Compound & Symmetry & Case & Theory & Remark & High-frequency dielectric constant ε∞ & lab value \\
\hline
BaFeF4 & Cmc21 & on the r2SCAN+D4 structure & HSE & on the structure from r²SCAN+D4 & 2.38 & - \\
kotoite-type B2Ni3O6 & - & - & PBE0 & - & 3.59 & - \\
green phase BaCuGd2O5 & - & - & LDA & - & 9.20 & - \\
hexagonal ILiO3 & P63 & - & PBE0 & - & 3.16 & electronic permittivity = 3.61 (in the basal plane, measured optical dielectric tensor) \\
zinc-blende InP & F-43m & - & PBE+D3 & - & 11.2 & electronic permittivity = 9.61 (cubic) \\
cubic Ag2MoO4 & - & - & revPBE & - & 4.74 & - \\
B3 BeTe & - & on the r2SCAN structure & r²SCAN with spin-orbit coupling, by independent particles and with the shift to HSE06's gap & - & 6.70 & electronic permittivity = 6.9 \\
orthorhombic BrIn & Cmcm & on the r2SCAN+rVV10 structure & r²SCAN & - & 7.46 & electronic permittivity = 6.5 \\